Calculated properties

ordered Mg₀.₅Cd₀.₂₅Zn₀.₂₅S (Cm) | GGA-PBEsol | mean atomic volume 22.2 Å³/atom
RuPt (R-3m) | PET-OMat-S (machine-learned potential) | mean atomic volume 14.7 Å³/atom
Bi₃AsS₃ (P2₁/m) | r2SCAN+D3(BJ) | mean atomic volume 27.0 Å³/atom
CuAu3Ag6 (C2) | MACE-MPA-0 (machine-learned potential) | mean atomic volume 17.5 Å³/atom
beta-beryllia | r2SCAN meta-GGA | mean atomic volume 7.1 Å³/atom; vs expt.: volume 6.97 Å³/atom (diffraction)
TiAg2Al (Fm-3m) | GGA-PBEsol | mean atomic volume 16.1 Å³/atom
intermetallic Ta₂RuNiSn₂ (I4̄2d) | MACE-MPA-0 (machine-learned potential) | mean atomic volume 18.8 Å³/atom
intermetallic CeRu₄Sn₆ (I4̄2m) | r2SCAN meta-GGA | mean atomic volume 21.1 Å³/atom
ordered Rb₀.₅Cs₀.₅Au₂As (F222) | GGA-PBEsol | mean atomic volume 33.2 Å³/atom
ScHI₂ (R3m) | PET-OMat-S+D3(BJ) (machine-learned potential) | mean atomic volume 22.9 Å³/atom
Na2HgSnSe4 (I-42m) | r2SCAN meta-GGA | mean atomic volume 25.8 Å³/atom
Cd₂TaNbO₇ (cadmium tantalum niobium oxide) (Cm) | SevenNet-l3i5 (machine-learned potential) | mean atomic volume 16.1 Å³/atom
intermetallic Pt₆Cu₈SnPb (P1̄) | GGA-PBEsol | mean atomic volume 14.1 Å³/atom
Ti3IrCo2 (P-3m1) | r2SCAN meta-GGA | mean atomic volume 14.0 Å³/atom
Bi₂TeSe₂ (Cm) | optB86b-vdW | mean atomic volume 31.2 Å³/atom; vs expt.: Bi2TeSe2 (R-3m): volume 29.43 Å³/atom (diffraction)
intermetallic Co₃NiMn₄ (Im3̄m) | r2SCAN meta-GGA | mean atomic volume 11.7 Å³/atom